Task: estimate the PBE result for hexagonal rubidium yttrium telluride (RbYTe2) (P63/mmc, No. 194).
Answer: V/N 38 Å³/atom

Task: estimate the PBE+D3(BJ) result for trigonal mercury tin selenide (HgSnSe3) (P3m1, No. 156) (+1.2% uniaxial strain parallel to [11-20]).
Answer: V/N 25 Å³/atom

Q: What does PET-OMat-S (machine-learned potential) give for Cr2Si (P-3m1) (-1.6% biaxial strain in the (11-20) plane)?
A: The V/N is 12 Å³/atom.

Task: estimate the r2SCAN result for trigonal magnesium cadmium sulfide (MgCd5S6) (P3m1, No. 156).
Answer: V/N 25 Å³/atom

Task: estimate the SevenNet-l3i5 (machine-learned potential) result for orthorhombic iron cobalt nickel boride (Fe2CoNi3B6) (Amm2, No. 38) ((010) in-plane biaxial strain of -0.75%).
Answer: V/N 8 Å³/atom

Q: What does PET-MAD-S 1.6 (machine-learned potential) give for orthorhombic Ti-W compound Ti2W3 (Fmmm, No. 69) ((010) in-plane biaxial strain of -1.5%)?
A: The V/N is 16 Å³/atom.

Task: estimate the LDA result for ScAlN2 (R-3m).
Answer: V/N 10 Å³/atom

Task: estimate the PBE result for orthorhombic indium silver oxide (InAgO) (Cmme, No. 67) (remark: doubtful: it relaxed to a cell whose proportions differ from the given one's by over 8%).
Answer: V/N 20 Å³/atom

Task: estimate the PET-OMat-S (machine-learned potential) result for tetragonal ZrSiSe4 (P-4m2, No. 115) (under an applied pressure of 4 GPa).
Answer: V/N 22 Å³/atom

Q: What does PET-OMAD-S (machine-learned potential) give for monoclinic ordered Ta0.25Nb0.75P (C2, No. 5) (+1.5% uniaxial strain parallel to [100])?
A: The V/N is 16 Å³/atom.

Q: What does PET-MAD-S 1.6+D3(BJ) (machine-learned potential) give for monoclinic Hf3ZrSe5Te3 (Pm, No. 6) ((001) in-plane biaxial strain of -1.5%)?
A: The V/N is 27 Å³/atom.

Q: What does MS2 give for Si3P4 (Fd-3m)?
A: The V/N is 17 Å³/atom.

Task: estimate the PBE result for zinc blende MgSe.
Answer: V/N 27 Å³/atom

Task: estimate the GFN1-xTB (tight binding) result for hexagonal tungsten cadmium lead selenide (W6CdPbSe6) (P-6, No. 174).
Answer: V/N 21 Å³/atom

Task: estimate the PBE result for cubic Ag-W compound AgW (Pm-3m, No. 221).
Answer: V/N 17 Å³/atom

Task: estimate the rev-vdW-DF2 result for hexagonal GeSb4Te7.
Answer: V/N 32 Å³/atom

Task: estimate the r2SCAN result for monoclinic hafnium zirconium vanadium nitride (Hf2Zr3VN6) (C2, No. 5).
Answer: V/N 11 Å³/atom

Task: estimate the PBE result for L10 AuCu (P4/mmm, No. 123) ((001) in-plane biaxial strain of -2%).
Answer: V/N 15 Å³/atom
When unstrained AuCu (P4/mmm) is measured, the volume is 14.39 Å³/atom (diffraction).

Q: What does LAK give for Zn2SeTe (P3m1)?
A: The V/N is 27 Å³/atom.

Task: estimate the MEAM (force field) result for monoclinic Ti-Ni-Al compound Ti3Ni3Al2 (Pm, No. 6) ((001) in-plane biaxial strain of -1%).
Answer: V/N 14 Å³/atom

Q: What does PET-OMat-S+D3(BJ) (machine-learned potential) give for rhombohedral Ga4AlP2As3 (R3m, No. 160) ((0001) in-plane biaxial strain of -0.75%)?
A: The V/N is 22 Å³/atom.

Q: What does PET-OMat-S (machine-learned potential) give for Cs4CrPtF12 (R-3m)?
A: The V/N is 22 Å³/atom.

Task: estimate the PBEsol result for tetragonal ordered GeSe0.5Te0.5 (P4/mmm, No. 123) (under an applied pressure of 1.5 GPa).
Answer: V/N 23 Å³/atom

Task: estimate the PET-OMat-S+D3(BJ) (machine-learned potential) result for trigonal Ca2NH (P-3m1, No. 164) (-2% uniaxial strain parallel to [0001]).
Answer: V/N 15 Å³/atom
Experiment gives unstrained Ca2NH (Fd-3m) a volume of 16.28 Å³/atom (293 K, diffraction).